Computed values

[HISS] tin monoselenide (P21/m, No. 11), 2D sheet, 1 layer (remark: doubtful: the cells may differ in a second way, such as a distortion that only some of them made, so their differences needn't come from the stated change): EA = 3.16 eV; vs expt.: SnSe (orthorhombic (GeS-type, Pnma)): electron affinity = 4.03 eV ((100) face, photoemission plus optical absorption)
[HISS] TaNb5W2 (I4/mmm, No. 139): density of states within about 0.2 eV of the Fermi energy = 0.921 states/eV per atom
[PBEsol+SOC] (0001) MnIr2Al4 surface (R-3m, No. 166), 6.7 Å film: WF = 4.11 eV
[LDA] (110) Mg2PtSn surface (P4/mmm, No. 123), 6.6 Å film: surface energy σ = 1.13 J m-2